Calculated properties

According to PBE, cubic TaAl12 (Im-3, No. 204) has a lowest optical phonon at the zone centre (negative if imaginary) of 120.2 cm⁻¹.
At the HSE06 level, the cadmium(II) telluride (110) surface (9.3 Å film) shows a calculated band gap of 2.27 eV. Experiment gives bulk CdTe (cubic, F-43m) a band gap of 1.44 eV (direct).
According to revPBE+D3(BJ), the fluorite cadmium difluoride (111) surface (12.7 Å film) has an electron affinity of 4.97 eV. Experimentally, CdF2 (fluorite, Fm-3m) has an electron affinity of 4 eV (single crystal, photoemission yield).
According to MACE-MPA-0 (machine-learned potential), cubic ZrTi3Pd4Sn4 (P-43m, No. 215) has a shear modulus (Hill average) of 38.79 GPa, a Young's modulus (Hill average) of 103.9 GPa, a highest zone-centre vibration of the computed cell of 214.8 cm⁻¹, an energy of mixing from TiPdSn and ZrPdSn in the F-43m structure of 1.562 meV/atom, a Poisson's ratio (Hill average) of 0.340 and a longitudinal speed of sound in a polycrystal of 4.554 km/s.
According to r2SCAN, the point defect Pb(Cd)⁰ in cubic Na2CdPb (F-43m, No. 216) (32-atom cell) has a density of states within about 0.4 eV of the Fermi level of 0.197 states/eV per atom.
At the PBE level, Ga substituting for Fe in a sheet of FeI2 (under +0.5% of biaxial strain in its plane, 8.33% Ga) (remark: not the ground state) shows a work function of 4.92 eV.
At the PBEsol level, the point defect B(Al) in cubic CoNi3Al4 (Im-3m, No. 229) (1 in 16) shows a lattice constant a of 5.671 Å, a mean distance from the doped site to its 8 nearest neighbours of 2.303 Å and a change in volume per atom of -2.062 %.
According to SevenNet-0 (machine-learned potential), the (100) surface of beta-tin-type InSb (I-4m2) (8.7 Å film) has a surface energy of 0.22 J/m2.
According to BLYP+D3(BJ), the point defect V(Al)⁰ in monoclinic Ga2Al2SnO8 (C2/m, No. 12) (39-atom cell) has a calculated widest gap near the Fermi level of 2.321 eV and a calculated gap between filled and empty levels of 0.170 eV.
At the HSE06@PBE level, the trigonal ordered ZnS0.5Se0.5 (11-20) surface (P3m1, No. 156) (3.9 Å film) shows an electron affinity of 3.01 eV.
According to PBEsol, tetragonal LiAg (P4/mmm, No. 123) has a volume of 15.0 Å³/atom. Experiment gives LiAg (Pm-3m) a volume of 15.90 Å³/atom (diffraction).
According to PBEsol, the (100) surface of RuCuAl4 (I422) (8.9 Å film) has a work function of 4.34 eV.
According to GFN1-xTB (tight binding), triclinic CSi4 (P1, No. 1) has a volume of 17.0 Å³/atom.
At the PBE+D3(BJ) level, a 2D sheet of rhombohedral CdGeBr6 (R3, No. 146) (1 layer) shows an ionization energy of 6.94 eV.
At the PBE level, a (001)-cut slab of zirconium(IV) oxide (about 14 Å thick) shows an ionization energy of 5.92 eV.
At the PBE level, the point defect Mn(Cr) in hexagonal LaCrGe3 (P6_3/mmc, No. 194) (16.7% Mn) shows a lattice constant a of 6.214 Å, a lattice constant c of 5.724 Å, a mean distance from the doped site to its 6 nearest neighbours of 2.495 Å and a change in volume per atom of -0.481 %.